Simulation summary

molybdenum sulfide selenide in C2/m by GFN1-xTB (tight binding) (remark: doubtful: it relaxed to a cell whose proportions differ from the given one's by over 8%) -> atomic volume 19.0 A^3/atom
CO2 in P6422 by DFT (r2SCAN) -> atomic volume 8.1 A^3/atom [expt.: CO2 (Pa-3): volume 14.82 Å³/atom (150 K, diffraction)]
BST50 in P4/mmm, biaxially strained by -1% in the (110) plane by MACE-MPA-0+D3(BJ) (machine-learned potential) -> atomic volume 12.3 A^3/atom
BiPd₂Sb in P6̄m2 by DFT (PBE) -> atomic volume 22.3 A^3/atom
SnSi4C in P3m1, -0.8% biaxial strain in the (0001) plane by DFT (r2SCAN) -> atomic volume 18.5 A^3/atom
InScN₂ in C2/m, uniaxial strain ∥ [001]: -1.2% by PET-MAD-S 1.6 (machine-learned potential) -> atomic volume 11.9 A^3/atom
stishovite (silicon dioxide) in P4₂/mnm by PET-OMat-S (machine-learned potential) -> atomic volume 8.0 A^3/atom [expt.: volume 7.75 Å³/atom (diffraction)]
Al₂Gd₅Sb₆ in Pbam by PBE+U -> atomic volume 28.3 A^3/atom
Ga₅CuSe₈ in P4̄2m by DFT (PBE) -> atomic volume 24.9 A^3/atom
WZ indium(III) phosphide, biaxially strained by +2% in the (0001) plane by rSCAN -> atomic volume 26.4 A^3/atom [expt.: unstrained InP (F-43m): volume 25.27 Å³/atom (diffraction)]
Ti₂AgYO₆ in I4̄2m by MACE-MPA-0+D3(BJ) (machine-learned potential) -> atomic volume 11.3 A^3/atom
Zn₄S₃Te in Cm by Stillinger-Weber (force field) -> atomic volume 22.2 A^3/atom